formula, space group, system, measured, theory, remark, result
YScNb2O8, I-4, -, -, r2SCAN+D3(BJ)-ATM, doubtful: it includes the strain energy of another functional's geometry, mixing enthalpy with respect to I41/a YNbO4 and I41/a ScNbO4 14.41 meV per atom
Si5C, P3m1, -, -, HSE06 hybrid DFT, -, average volume per atom 16.7 Å³/atom
HT-TiPtGe, Pnma, -, -, SOGGA, -, density of states within about 0.4 eV of the Fermi energy 0.448 states/eV per atom
Mg2Al2Se5, P-3m1, -, -, HSEsol, -, theoretical energy band gap 2.13 eV
Pd2AuCu3, P4/mmm, -, -, EAM (force field), without LO-TO splitting, highest Γ-point phonon frequency 208 cm-1
Te5Se3O16, Pm, -, -, SCAN+rVV10, -, ΔHf -1.03 eV/atom
Li2AcBSe2S2, Fmm2, -, -, DFT (PBEsol), -, bulk elastic modulus 60 GPa
K2ScH5, P4/mmm, -, -, LDA (VWN), -, harmonic average of the effective mass of holes over crystal directions 2.533 m0
Ca4LaY3Zn4, Cm, -, -, DFT-LDA, doubtful: it includes the strain energy of another functional's geometry, ΔHf -0.14 eV/atom
TaHf2MoCo2, Fmm2, -, -, r2SCAN meta-GGA, -, electron-phonon interaction constant lambda 0.953; electronic mean free path at T = 300 K 1.601 nm
GeSb2Te4 (GST124), R3m, uniaxial strain ε = +3% along [11-20], -, HSE06 hybrid DFT, -, theoretical energy band gap 0.35 eV
K3Na6As2P, Immm, "under biaxial strain of +3% in the (010) plane, other dimensions fixed", -, DFT (PBEsol), -, wavenumber of the lowest-lying optical phonon at the Brillouin zone centre (negative if imaginary) 30.54 cm-1
Pt3Au2, P-3m1, "under biaxial strain of +3% in the (11-20) plane, other dimensions fixed", -, DFT (PBEsol), -, wavenumber of the lowest-lying optical phonon at the Brillouin zone centre (negative if imaginary) 16.91 cm-1
CuCN, R3m, on the lattice of AgCN, -, rVV10, -, "theoretical direct gap Eg,dir 2.718 eV"
Mg3BN3, P63/mmc, +1.5% biaxial strain in the (0001) plane, -, DFT (PBEsol), without LO-TO splitting, highest Γ-point phonon frequency 1798 cm-1
MgBiS2I, C2/m, -, -, DFT (PBEsol), -, CBM effective mass 0.32 m0
Sc3BiSeTe5, Cm, -, -, r2SCAN+rVV10, -, ΔHf -1.18 eV/atom
Ti6N, P-31m, -, -, HSE06 hybrid DFT, without LO-TO splitting, highest Γ-point phonon frequency 561 cm-1
MgBi2Te4, R-3m, -, -, optB86b-vdW, -, harmonic average of the effective mass of holes over crystal directions 0.203 m0
Na2WO4, Fd-3m, -, -, HSE06 hybrid DFT, -, "theoretical direct gap Eg,dir 6.745 eV"
CuSO4 (copper sulfate), I-4, lattice fixed to that of AgSO4, -, r2SCAN meta-GGA, -, mean distance to the closest neighbouring atom 1.563 angstrom; mean distance between the copper site and the 4 closest atoms 1.956 angstrom
Na2BaSiSe4, I-42m, -, -, DFT (PBEsol), -, harmonic average of the effective mass of holes over crystal directions 0.962 m0; C11 58.28 GPa; C12 17.11 GPa; C13 17.52 GPa; C33 46.45 GPa
YN, P63/mmc, -, "YN (Fm-3m): smallest direct gap = 1.45 eV (powder, optical absorption edge)", M06-2X, -, "theoretical direct gap Eg,dir 4.643 eV"
NbAu, P2_1/m, -, -, PET-OMAD-S (machine-learned potential), -, ΔHf -0.12 eV/atom